tetragonal CsCoFeF7 (P4/n) by r²SCAN+rVV10 => largest atomic moment 3.95 μB, magnetisation 0.00 T, lead of parallel spins over the best other order -127 meV per magnetic atom
rhombohedral KCd(NO2)3 (R3) by r2SCAN meta-GGA => net magnetic moment 0.00 μB/atom
monoclinic PtRuTe4 (P2/m) by r2SCAN meta-GGA => density 9.08 g/cm³, energy above competing phases 131 meV/atom, cohesive energy 3.79 eV/atom, states at Fermi level 0.64 per eV per atom
trigonal Li2HfI6 (P-31m) by r²SCAN+rVV10 => density 5.34 g/cm³, energy above competing phases 63 meV/atom, cohesive energy 3.21 eV/atom
orthorhombic Cd3AsI3 (Pmm2) by r²SCAN+rVV10 => density 5.17 g/cm³, energy above competing phases 15 meV/atom, cohesive energy 2.13 eV/atom
trilayer nickelate La438 by r²SCAN+U => volume 13.9 Å³/atom; vs experimental value: volume = 13.72 Å³/atom (diffraction)
Ti5Ga3 (P63/mcm) by DFT (PBE) => volume 16.6 Å³/atom; vs experimental value: volume = 16.55 Å³/atom (diffraction)
monoclinic Rb3As7 (Cc) by r²SCAN+rVV10 => formation energy -0.43 eV/atom
orthorhombic ReMnRu (Amm2) by r2SCAN meta-GGA => volume 13.8 Å³/atom
tetragonal ReNF (I4/m) by DFT (PBE) => volume 13.8 Å³/atom
cubic ScNbCo2 (Fm-3m) by r2SCAN meta-GGA => largest atomic moment 1.41 μB, magnetisation 0.40 T, size of the spin polarisation at Fermi level 72 %, lead of parallel spins over the best other order 24 meV per magnetic atom
Ba2LuBiO6 (Fm-3m) by a fit to the RPA's screening (on r²SCAN's bands) => inverse range of the screening 1.38 Å⁻¹
CsAsO3 (C2221) by DD-r²SCANH with spin-orbit coupling => excess of the least direct gap over the band gap by DD-r2SCANH 0.21 eV
tetragonal sodium fluoroborate (I-42m) by DFT (PBE) => density 2.40 g/cm³, energy above competing phases 7 meV/atom, cohesive energy 4.94 eV/atom; vs experimental value: NaBF4 (ferruccite, Cmcm): density = 2.4 g/cm³
cubic TlPaS3 (Fd-3m) by r²SCAN+rVV10 => volume 30.9 Å³/atom
rhombohedral KYBe2F8 (R32) by HSE06 hybrid DFT => volume 14.9 Å³/atom
hexagonal manganese(III) fluoride (P6/m) by HSE06 hybrid DFT => volume 15.8 Å³/atom; vs experimental value: MnF3 (C2/c): volume = 12.55 Å³/atom (diffraction)
tetragonal Ag2MnSnTe4 (I-42m) by r2SCAN meta-GGA => formation energy -0.27 eV/atom
orthorhombic PdPtS2 (Pmna) by the RPA on formation and cohesion (on PBEsol's orbitals) => formation energy by the RPA -0.41 eV per atom
hexagonal Li2Cu2ZnTe3 (P63mc) by r2SCAN meta-GGA => shear modulus 28 GPa, Young's modulus 72 GPa
tetragonal BaSrTiReO6 (P4/nmm) by r2SCAN meta-GGA => volume 12.6 Å³/atom
tetragonal YCr4Al8 (I4/mmm) by DFT (PBE) => net magnetic moment 0.00 μB/atom
FeF3 (Cmcm) by r²SCAN+U => largest atomic moment 4.08 μB, magnetisation 0.00 T, lead of parallel spins over the best other order -152 meV per magnetic atom; vs experimental value: FeF3 (Fd-3m): ordered moment = 3.32 μB (for Fe, by neutron scattering); FeF3 (R-3c): saturation magnetisation = 0.004 T (300 K, weak ferromagnetic moment)
CaY2ThTe6 (P21/m) by r²SCAN+rVV10 => volume 36.0 Å³/atom